Computed values

We ran r²SCAN+rVV10 on CdSn2ZnO4 in Imm2, orthorhombic (external pressure of 3 GPa) and found that its theoretical bandgap energy is 0.67 eV.
When V6SiAs in Pm-3, cubic (uniaxial strain ∥ [001]: -1%) is calculated with SCAN, the density of states within about 0.2 eV of the Fermi energy is 0.970 states/eV per atom.
When InGa3SeS3 in P3m1 (-0.8% biaxial strain in the (0001) plane) is calculated with DFT (LDA), the theoretical bandgap energy is 1.26 eV.
When SnGe3Si2N8 in Pm, monoclinic (uniaxial strain ∥ [100]: -1.5%) is calculated with DFT-PBEsol, the mean atomic volume is 12.1 Å³ per atom.
When Zn2SSe in P3m1, trigonal (-1.5% (0001) biaxial strain) is calculated with revPBE+D3, the energy relative to the unstrained structure is 4.796 meV atom⁻¹ and the mean in-plane stress σ_∥ (positive = tensile) is -2.279 GPa.
When CaAl2HfO6 in Imm2, orthorhombic (external pressure of 6 GPa) is calculated with DFT-PBEsol, the theoretical bandgap energy is 4.09 eV.
When hexagonal CdTe is calculated with Stillinger-Weber (force field), the bulk modulus is 43 GPa. Experiment gives CdTe (zincblende, F-43m) a bulk modulus of 42 GPa (powder, high-pressure XRD).
We ran DFT-PBEsol on Cr3SnP in P-42_1m, tetragonal (remark: doubtful) and found that its a-axis length is 5.510 Å, its unit cell dimension c is 4.820 Å, its density ρ is 6.938 g cm⁻³ and its avg. NN distance r_NN is 2.337 Å.
We ran DFT-r2SCAN on Pb4SSe3 in Pmmm (remark: doubtful: it includes the strain energy of another functional's geometry) and found that its ΔE_f is -0.67 eV/atom.
We ran DFT (LDA) on rutile TiO2 and found that its theoretical minimum vertical band gap is 1.770 eV. Experimentally, it has a smallest direct gap of 3.2 eV (rutile).
When a nanosheet of InSe (uniaxial strain ε_yy = +2.4%, y in-plane and ⊥ shortest lattice vector) is calculated with DFT-PBE, the energy relative to the unstrained structure is 2.534 meV atom⁻¹ and the in-plane uniaxial stress (+ tensile, − compressive) is 1.099 N/m.
When VNbO4 in Cmmm, orthorhombic (+1% (010) biaxial strain) is calculated with DFT-PBE, the net spin moment is 0.31 μ_B/atom.
When MoFe in Cmme (+1% uniaxial strain along [100]) is calculated with EAM (force field), the mean atomic volume is 13.9 Å³ per atom.
When CdSn3O4 in P4mm is calculated with r²SCAN+D3(BJ), the m_e* is 0.92 mₑ.
We ran HSE06@PBE on Cs4NaLiSb2Cl12 in I4/mmm (-2% uniaxial strain along [001]) and found that its theoretical minimum vertical band gap is 1.826 eV.
We ran PBEsol+D3(BJ) on beta-LiAl in Fd-3m (remark: without LO-TO splitting) and found that its top zone-centre optical mode is 394 cm^-1.
We ran HSE06@PBE on MgCdZn2O4 in P3m1, trigonal (uniaxial strain ∥ [11-20]: -2%) and found that its theoretical bandgap energy is 1.90 eV.
We ran DFT-r2SCAN on InGa4Sb5 in R3m, rhombohedral and found that its mean atomic volume is 30.1 Å³ per atom.
We ran DFT-r2SCAN on CuAlTi2O6 in R3 (+1.2% biaxial strain in the (0001) plane) and found that its relative change in the (0001) interplanar spacing is -0.904 %.
When NbAs in I4_1md, tetragonal (+1% (001) biaxial strain) is calculated with DFT-PBEsol, the mean atomic volume is 17.3 Å³ per atom. Measurements on unstrained NbAs (I41md) find a volume of 17.39 Å³/atom (diffraction).
We ran PET-OMAD-S (machine-learned potential) on Hf2TiMoN4 in P4mm, tetragonal (external pressure of 3 GPa) and found that its mean atomic volume is 10.5 Å³ per atom.
When millerite (NiS) in R3m, rhombohedral (+2% (0001) biaxial strain) is calculated with RPBE, the density of states within about 0.2 eV of the Fermi energy is 0.498 states/eV per atom.
We ran DFT-HSE06 on a nanosheet of HfSeTe (remark: doubtful) and found that its valence band maximum below the vacuum level is 5.68 eV.
When YSc2Al2N5 in Cm, monoclinic is calculated with DFT-PBE, the hole conductivity effective mass (directional harmonic mean) is 0.443 mₑ.
We ran HSE06@PBE on Ga3Al3AsP5 in P1, triclinic (external pressure of 2 GPa) and found that its theoretical bandgap energy is 2.19 eV.
We ran DFT-PBE on HfZr2TiO8 in Amm2, orthorhombic (external pressure of 12 GPa) and found that its mean atomic volume is 10.5 Å³ per atom.
When HfSi in Cmmm, orthorhombic (in the unit cell of TiSi) is calculated with PET-OMat-S (machine-learned potential), the lowest zone-center optical phonon frequency (negative if imaginary) is 156.6 cm^-1.
We ran DFT (LDA) on NiFe in Pm-3m, cubic (external pressure of 5 GPa) and found that its mean atomic volume is 10.4 Å³ per atom. When NiFe (P4/mmm) at ambient pressure is measured, the volume is 11.49 Å³/atom (diffraction).
When NiCuAl2 in P4/mmm, tetragonal (+1% (001) biaxial strain) is calculated with MACE-MPA-0 (machine-learned potential), the mean atomic volume is 12.5 Å³ per atom.
We ran SevenNet-0 (machine-learned potential) on SnHfO3 in I4/m, tetragonal (remark: without LO-TO splitting) and found that its top zone-centre optical mode is 745 cm^-1.
We ran DFT-PBE on Mn6Ni6C in Fd-3m, cubic and found that its a-axis length is 10.65 Å.
We ran DFT-PBE on WNiSi in Amm2, orthorhombic (applied [010]–[100] shear of +3%) and found that its avg. NN distance r_NN is 2.416 Å, its shortest bond length from W to its first coordination sphere is 2.648 Å and its longest W bond length in the first coordination shell is 2.991 Å.